Computed values

PBEsol predicts that Fe4N in Pm-3m (remark: doubtful) has a magnetic moment of 1.6 μB per atom. Experimentally, it has a saturation moment per atom of 1.8 μB (approximate, magnetometer). HSE06 predicts that siderite (ferrous carbonate) in No. 167 has a magnetic moment of 0.8 μB per atom. PBE predicts that AgNi2Al in No. 156 (biaxially strained by -3.6% in the (10-10) plane, cell otherwise fixed) has a magnetic moment of 0.0 μB per atom. PBEsol gives FeCdIn8 in No. 21 a magnetic moment of 0.2 μB per atom. PBE predicts that YRu3SnSi in No. 187 (+2.4% isotropic strain within the (0001) plane) has a magnetic moment of 0.1 μB per atom. PBE+U gives Ba2FeNbO6 in P4/mmm (P4/mmm order with 33% unlike pairs) a magnetic moment of 0.5 μB per atom. rSCAN gives MnFe3 in No. 123 (+1% isotropic strain within the (110) plane) a magnetic moment of 2.7 μB per atom. PBE gives Cr2OSeBr2 in No. 25 (fixed Cr2OSBr2 cell) a magnetic moment of 1.0 μB per atom. r2SCAN gives Fe5Co2Pd3 in No. 123 a magnetic moment of 2.0 μB per atom. WC gives BaRu2Sb2S in No. 123 a magnetic moment of 0.2 μB per atom. PBEsol predicts that Heusler MnFe2Al in No. 225 (remark: not the ground state) has a magnetic moment of 0.5 μB per atom. In the lab, it shows a saturation moment per atom of 0.295 μB (spontaneous magnetisation). PBEsol gives Mn3NCl3 in No. 221 (fixed Mg3NCl3 cell) a magnetic moment of 2.0 μB per atom. PBE+U predicts that LaMnSbO6 in No. 163 has a magnetic moment of 0.3 μB per atom. LDA gives MnRhNiSn in F-43m (at 20 GPa) a magnetic moment of 1.0 μB per atom. Measurements on MnRhNiSn (L2_1 Heusler, Fm-3m) at ambient pressure find a saturation moment per atom of 1.01 μB. PBEsol predicts that Ni6GaAl in P4/mmm (at 3 GPa) has a magnetic moment of 0.2 μB per atom. PBEsol predicts that ScHfFe4 in F-43m (+1.5% biaxial strain in the (110) plane) has a magnetic moment of 1.0 μB per atom.